Calculated properties

Ni_Ru (next to 2 Al, 2 Rh, 4 Ru and 6 Ti) in Ti-Ru-Rh-Al compound Ti2Ru3RhAl2 (Pmm2) (1 in 12) was studied in PBEsol, where its electronic density of states near the Fermi level (within about 0.4 eV) equals 0.323 states/eV per atom. ordered Sc0.625Al0.375N (P4mm) was studied in MS-B86bl, where its calculated widest gap in the density of states around EF equals 0.517 eV and its calculated E_gap (HOMO-LUMO) equals 0.517 eV. The (10-10) surface plane of NaN3 (sodium azide) (R-3m) (8.4 Å film) was studied in r2SCAN, where its electron affinity χ equals 1.87 eV. Within HSE06, the Ti-V-Pd compound Ti2V4Pd3 (Fmm2) is found to have an electronic density of states near the Fermi level (within about 0.4 eV) of 0.883 states/eV per atom. The (100) surface plane of CuKFCl2 (I4/mcm) (7.0 Å film) was studied in r2SCAN, where its surface formation energy equals 0.25 J m-2. Ag_Pt in barium platinum silicide BaPtSi3 (I4mm) (1 in 5) was studied in r2SCAN, where its energy of substitution equals 2.14 eV. Y4SiPTe2 (P2/m) was studied in LDA (remark: doubtful: it includes the strain energy of another functional's geometry), where its heat of formation equals -1.40 eV atom⁻¹. Within PBEsol, v_Li^{0} (6-fold site) in MnLi2TeO6 (C2) (30-atom cell, from the pure elements) is found to have a formation energy of 3.68 eV. A neutral Nb vacancy (site 3 of 5) in Nb12InSb3 (Pmmm) (32-atom cell) was studied in HSE06 (remark: doubtful: the average over energy may be far from the value at the Fermi level itself, and can even change the other way), where its electronic density of states near the Fermi level (within about 0.4 eV) equals 0.602 states/eV per atom. Within PBEsol, the Ta-Mo compound Ta4Mo3 (P6/mmm) is found to have a heat of formation of 0.00 eV atom⁻¹. Au_i^{0} in barium nickel gold arsenide Ba2NiAuAs2 (P-6m2) (24-atom cell) was studied in MVS (remark: doubtful: a label or description may not fit the structure that was computed), where its electronic density of states near the Fermi level (within about 0.4 eV) equals 0.323 states/eV per atom. Within r²SCAN+D3(BJ), v_Ga^{0} (site 2 of 8) in ordered GaSe0.375S0.625 (P1) (32-atom cell) (remark: doubtful: the moment doesn't fit the electron count, so bands are partly filled on this k-mesh) is found to have a total magnetization of the cell of 0.778 μB and a maximum local spin moment of 0.202 μB. Va_Ru^{0} (site 1 of 3) in Sc-V-Ru compound Sc4VRu5 (P4/mmm) (40-atom cell) was studied in HSE12, where its electronic density of states near the Fermi level (within about 0.4 eV) equals 0.360 states/eV per atom. Experimentally, InP0.4As0.6 (alloy, F-43m) has a band gap of 0.79 eV (film, 77 K, photoluminescence). Within HSE06, the (100) surface plane of ordered InP0.4As0.6 (C2) (14.2 Å film) is found to have a calculated E_gap of 1.36 eV. Within PBEsol, the Ti-Mo-Co-Pt compound TiMoCo3Pt3 (P-4m2) is found to have a total magnetic moment per atom of 0.36 μB per atom. Within HSE12, the (0001) surface of MgMn2F6 (R-3) (10.1 Å film) is found to have a maximum local spin moment of 4.483 μB. Within HSE12s, the (100) surface plane of indium telluride In2Te (Cmcm) (4.3 Å film) is found to have a calculated E_gap of 0.00 eV. Within r²SCAN-L, the magnesium mercury sulfide MgHg2S3 (Imm2) is found to have an orientationally averaged effective hole mass (harmonic average) of 0.301 mₑ. TaAg4 (I4/m) was studied in r2SCAN, where its elastic tensor component C33 equals 165.8 GPa, its elastic tensor component C44 equals 50.08 GPa, its νH equals 0.380, its polycrystalline longitudinal sound velocity equals 3.933 km/s, its vt (polycrystal) equals 1.731 km/s and its elastic-constant Debye temperature TD equals 225.8 K. Within optB88-vdW, the Ba-Au-Cu compound Ba2AuCu (Pmc21) is found to have an electronic density of states near the Fermi level (within about 0.4 eV) of 0.641 states/eV per atom. Within PBEsol, the (110) surface of Pd2NiTe2 (Ibam) (10.9 Å film) is found to have an electronic density of states near the Fermi level (within about 0.2 eV) of 0.577 states/eV per atom. In3AgP2Se2 (P-4m2) was studied in r2SCAN, where its unit-cell edge length a equals 4.195 Å and its unit cell dimension c equals 12.23 Å. the Co-Pt compound Co2Pt7 (Fmmm) was studied in PBEsol, where its B0 equals 271 GPa. Within HSE06, the zirconium selenide Zr3Se2 (I4/mmm) is found to have an electronic density of states near the Fermi level (within about 0.4 eV) of 0.283 states/eV per atom. Within LDA, the Fe-Pt-Ni compound Fe4Pt4Ni5 (P-1) is found to have an electronic density of states near the Fermi level (within about 0.4 eV) of 0.958 states/eV per atom, a spin polarization ratio near the Fermi energy of -50.11 % and a maximum local spin moment of 2.873 μB. Cd_Si in beta-carborundum (1 in 27) was studied in PET-OMat-S (machine-learned potential), where its energy of substitution equals 5.75 eV. Within r²SCAN+D4, a two-dimensional structure of InBiSb2Se6 (Cm) (1 layer) is found to have a heat of formation of -0.36 eV atom⁻¹. Within MS-B86bl, the (110) surface plane of Cd2OS (Cmc21) (7.0 Å film) (remark: doubtful: the cells may differ in a second way, such as a distortion that only some of them made, so their differences needn't come from the stated change) is found to have an ionization potential (IP) of 5.81 eV. Within LDA, the (110) surface plane of L21 InAu2Y (4.9 Å film) (remark: doubtful) is found to have an electronic density of states near the Fermi level (within about 0.2 eV) of 0.669 states/eV per atom. Within PBEsol, the strontium lanthanum zirconium oxide SrLa2ZrO6 (R3) is found to have a heat of formation of -3.40 eV atom⁻¹. Ta_V in α-VSr2O4 (1 in 5) was studied in PBEsol+DMFT, where its long-time d-shell moment in the paramagnet (maximum over sites) equals 1.058 μB and its maximum equal-time d-shell moment equals 1.671 μB. Sr_Mg^{0} in Sr-Mg-In compound SrMg2In9 (P4/mmm) (24-atom cell, from the pure elements) was studied in LDA (remark: doubtful: it includes the strain energy of another functional's geometry), where its formation energy equals -1.34 eV.